compound, space group, case, theory, remark, result, expt.
CuCd2GaSe4, I-42m, on the lattice of CuHg2GaSe4, HISS+SOC, -, computed E_g^dir 1.765 eV, -
Ca3GeO5, P-43m, -, SevenNet-l3i5 (machine-learned potential), without LO-TO splitting, top zone-centre optical mode 734 cm⁻¹, -
TaNbWMo3, Pm, on the lattice of TaNbWRu3, HSE12, -, electronic DOS in a window of about ±0.2 eV centered on the Fermi energy 0.370 states/eV per atom, -
ScAl4N5, I-4m2, under uniaxial strain of -2.25% in the [100] direction, HSE06, -, computed E_g^dir 3.719 eV, "Sc0.20Al0.80N (wurtzite, P63mc): band gap 5.4 eV (film, optical absorption)"